Calculations on RuPt2Ni2Al5 (P4mm) with LDA (remark: doubtful: it includes the strain energy of another functional's geometry) yield a ΔE_f of -0.82 eV per atom.
With WC, we obtain for Bi₄Ag₄Pb₃Ca (Cm) (remark: doubtful: it includes the strain energy of another functional's geometry) a ΔE_f of -0.08 eV per atom.
Calculations on Sn₂Ta (P6₄22) with r²SCAN-L (remark: doubtful: it includes the strain energy of another functional's geometry) yield a ΔE_f of 0.18 eV per atom.
Calculations on Cu5In (Cmmm) with r²SCAN yield a ΔE_f of 0.02 eV per atom.
With LDA, we obtain for Al₃NiCo (Imm2) (remark: doubtful: it includes the strain energy of another functional's geometry) a ΔE_f of -0.30 eV per atom.
Calculations on CoSe₂ (C2/m) with MACE-MPA-0 (machine-learned potential) yield a ΔE_f of -0.30 eV per atom. When CoSe2 (Pa-3) is measured, the formation enthalpy is -0.3645 eV/atom (298.15 K, selected mean of calorimetric and electrochemical cell values).
With HSE06, we obtain for Bi₂ScZr₃La₄Sb₂ (C2) a ΔE_f of -0.85 eV per atom.
With PET-MAD-S 1.6 (machine-learned potential), we obtain for AuPd₂Zr (I4/mmm) a ΔE_f of -0.73 eV per atom.
Calculations on RuMoWV (F-43m) with LDA (remark: doubtful: it includes the strain energy of another functional's geometry) yield a ΔE_f of -0.03 eV per atom.
With r²SCAN+D3(BJ)-ATM, we obtain for Ba5V5O14 (P-3m1) a ΔE_f of -3.00 eV per atom.
With r²SCAN, we obtain for Cr₄Mo₂V₃ (P-3m1) a ΔE_f of 0.05 eV per atom.
Calculations on WRh4Pt4 (I4/mmm) with PBEsol yield a ΔE_f of -0.21 eV per atom.
With r²SCAN, we obtain for PuSrO₄ (R-3m) (remark: doubtful: it includes the strain energy of another functional's geometry) a ΔE_f of -3.02 eV per atom.
Calculations on Nb₂HfP (Cmcm) with PET-OMat-S (machine-learned potential) yield a ΔE_f of -0.76 eV per atom.
Calculations on SiC3O8 (C2) with WC (remark: doubtful: it includes the strain energy of another functional's geometry) yield a ΔE_f of -1.37 eV per atom.
With AM05, we obtain for SnGe₄Si (Cm) (remark: doubtful: it includes the strain energy of another functional's geometry) a ΔE_f of 0.05 eV per atom.
Calculations on TiIrGa5 (P4/mmm) with r²SCAN+D3(BJ)-ATM+SOC (remark: doubtful: it includes the strain energy of another functional's geometry) yield a ΔE_f of -0.41 eV per atom.
Calculations on TaHf₃SiC (Aem2) with PBEsol yield a ΔE_f of -0.45 eV per atom.
Calculations on CaH2PbO2Br2 (Cm) with LDA (remark: doubtful: it includes the strain energy of another functional's geometry) yield a ΔE_f of -1.80 eV per atom.
With PET-OMat-S (machine-learned potential), we obtain for Cu₆PtPdCd₃Mg (R3m) a ΔE_f of -0.19 eV per atom.
Calculations on LaScZn8Ga4 (C2/m) with HSE06 yield a ΔE_f of -0.29 eV per atom.
With HSE06, we obtain for GaPtNb₆ (I4/mmm) (remark: doubtful: it includes the strain energy of another functional's geometry) a ΔE_f of -0.30 eV per atom.
With mBEEF, we obtain for CuScBaTe₃ (P2₁/m) (remark: doubtful: it includes the strain energy of another functional's geometry) a ΔE_f of -1.31 eV per atom.
With LDA, we obtain for Sn₂GeTe₄ (C2/m) a ΔE_f of -0.11 eV per atom.
With HSE06, we obtain for BaPdNiGa (R3m) (remark: doubtful: it includes the strain energy of another functional's geometry) a ΔE_f of -0.55 eV per atom.
With PBEsol, we obtain for Ga₂MnO₄ (C2/m) (remark: not the ground state) a ΔE_f of -1.67 eV per atom.
With PBEsol, we obtain for CoRhTi₄ (P4/mmm) a ΔE_f of -0.47 eV per atom.
With PBEsol, we obtain for InKTe₂ (I4/mcm) a ΔE_f of -0.67 eV per atom.
Calculations on Pd₂NiSi₄ (C2/m) with HSE06 (remark: doubtful: it includes the strain energy of another functional's geometry) yield a ΔE_f of -0.39 eV per atom.
Calculations on RhCu8 (I4/mmm) with r²SCAN yield a ΔE_f of 0.01 eV per atom.
Calculations on CsBr₃ (R-3m) with r²SCAN yield a ΔE_f of -1.23 eV per atom. When CsBr3 (Pnma) is measured, the formation enthalpy is -432.6 kJ/mol (298.15 K, National Bureau of Standards evaluation of measurements).
With LDA, we obtain for MoTa₃AsP₃ (Amm2) (remark: doubtful: it includes the strain energy of another functional's geometry) a ΔE_f of -0.83 eV per atom.